Simulation summary

crystal & space group & method & V/N [Å³ per atom] & experiment \\
\hline
KNaTlI3 & P21/m & r2SCAN+rVV10 & 39.9 & - \\
ZrPt2Au & I4/mmm & r2SCAN & 16.9 & - \\
monoclinic Y6Ir2AuTe3 & C2/m, monoclinic & r2SCAN+rVV10 & 26.9 & - \\
rhombohedral potassium holmium zirconium sulfide (K$_{3}$Ho$_{3}$ZrS$_{8}$) & R$\bar{3}$m & r2SCAN+rVV10 & 26.1 & - \\
monoclinic PtS$_{2}$Cl$_{8}$ & P2$_{1}$/c & r2SCAN+rVV10 & 24.3 & - \\
orthorhombic iron rhodium iridium oxide (FeRh$_{2}$IrO$_{8}$) & Cmmm & r2SCAN+U & 10.5 & - \\
Cs2LaInCl6 & P21/c & r2SCAN+rVV10 & 36.0 & - \\
triclinic intermetallic AgAu$_{9}$Sn$_{2}$ & P$\bar{1}$ & r2SCAN & 20.5 & - \\
orthorhombic palladium gold telluride (PdAu$_{2}$Te$_{4}$) & Imma & r2SCAN+rVV10 & 27.2 & - \\
monoclinic intermetallic Ca$_{2}$AgGa$_{3}$ & Cm & r2SCAN & 21.4 & - \\
Sc4SiPTe2 & P2/m & r2SCAN & 22.5 & - \\
YCu5Ga2 & Immm & r2SCAN & 15.1 & - \\
Sr2AuZnN & P21/m & r2SCAN & 23.4 & - \\
monoclinic Au$_{3}$Sb$_{2}$F$_{18}$ & P2$_{1}$/c & r2SCAN+rVV10 & 13.9 & volume 14.48 Å³/atom (diffraction) \\
MgZr2In3 & Cmmm & r2SCAN & 21.8 & - \\
triclinic sodium thallium copper chloride (Na$_{2}$TlCu$_{2}$Cl$_{6}$) & P$\bar{1}$ & r2SCAN+rVV10 & 24.3 & - \\